TaPt6Pb (P4/mmm) by GGA-PBEsol => calculated bandgap energy 0.0 eV
rhombohedral AlB4N3P2 (R3m) by evGW@r2SCAN => calculated bandgap energy 1.7 eV
monoclinic KC2N2I (C2/m), uniaxially strained by +1% along [010] by GGA-PBEsol => calculated bandgap energy 4.3 eV
cubic Ti3SnC (Pm-3m) by HSE06 => calculated bandgap energy 0.0 eV
monoclinic KAuCdS2 (P2/c), uniaxially strained by -0.5% along [100] by r2SCANh => calculated bandgap energy 2.9 eV
orthorhombic Cd2ZnSSe2 (Cmc21), uniaxially strained by -1.2% along [100] by HSE06 => calculated bandgap energy 2.0 eV
Cs4Se2TeS3 (P1), P1 order with 75% unlike pairs by LC-ωPBE (remark: doubtful: a label or description may not fit the structure that was computed) => calculated bandgap energy 6.9 eV
CaLa2PbO6 (R-3) by B3PW91 => calculated bandgap energy 4.5 eV
monoclinic MgGaF5 (C2/c), -3.6% (100) biaxial strain, out-of-plane dimension fixed by GW (G0W0 from HSE06) => calculated bandgap energy 10.9 eV
YIr2In (P63/mmc) by HSE06 => calculated bandgap energy 0.0 eV
Sr2ZrTaO6 (Fm-3m), on the lattice of Ba2ZrTaO6 by HSEsol+SOC => calculated bandgap energy 0.0 eV
tetragonal Pt2Ir3Al5 (P4/mmm) by HSE06 => calculated bandgap energy 0.0 eV
triclinic Ga3AuO6 (P-1) by HSE06 => calculated bandgap energy 3.2 eV
tetragonal CdPb4S5 (I4/mmm), uniaxially strained by -1% along [100] by GGA-PBEsol => calculated bandgap energy 0.3 eV
hexagonal PbSe (P63mc) by HSE06 => calculated bandgap energy 0.4 eV; vs expt.: PbSe (Fm-3m): band gap 0.28 eV (300 K)
monoclinic Cu2Ge2PBi3 (C2) by r²SCAN => calculated bandgap energy 0.0 eV
tetragonal Fe4CoBi4 (I4/m), same cell size and shape as Fe4CoSb4 by GGA-PBEsol => calculated bandgap energy 0.0 eV
monoclinic C24H20O4 (P21/c), at a pressure of 4 GPa by HISS => calculated bandgap energy 0.7 eV
orthorhombic Hg7Cu (Cmmm) by LDA (VWN) => calculated bandgap energy 0.0 eV
tetragonal HfZrNbSb (I4/mmm), same cell size and shape as ZrTiNbSb by HSE06 => calculated bandgap energy 0.0 eV
tetragonal YMnFeGe2 (I-4m2), +1.5% (001) biaxial strain, out-of-plane dimension fixed by GGA-PBEsol => calculated bandgap energy 0.0 eV
tetragonal SrAu2Zn2 (P4/nmm) by LDA (remark: doubtful: it relaxed to a cell whose proportions differ from the given one's by over 8%) => calculated bandgap energy 0.0 eV
CH4N2S (Pmc21), at 2 GPa by HSE06+D3 => calculated bandgap energy 4.4 eV
tetragonal GeCl4 (I-42m), at a pressure of 6 GPa by HSE06+D3 => calculated bandgap energy 5.4 eV
tetragonal Pb2SSe (P4mm) by rev-vdW-DF2 => calculated bandgap energy 0.3 eV; vs expt.: PbS0.5Se0.5 (alloy, Fm-3m): band gap 0.33 eV (300 K)
K2VCl3F (Immm), spins ferromagnetic by HSE06 => calculated bandgap energy 3.2 eV
hexagonal Xe (P63/mmc) by GW (G0W0 from PBEsol) => calculated bandgap energy 9.4 eV; vs expt.: Xe (fcc, Fm-3m): band gap 9.3 eV
cubic BaSrCrSnO6 (F-43m), biaxially strained by -1.5% in the (001) plane by r²SCAN => calculated bandgap energy 0.0 eV
tetragonal V4Ta5 (I4/mmm) by GGA-PBEsol => calculated bandgap energy 0.0 eV
monoclinic Sr2GaTe4 (P21/m) by GGA-PBEsol => calculated bandgap energy 0.0 eV
rhombohedral HgMoF6 (R-3) by HSE06 => calculated bandgap energy 1.0 eV
cubic ZrRuCoMg (F-43m), same cell size and shape as ZrRuCoAl by HSE06 => calculated bandgap energy 0.0 eV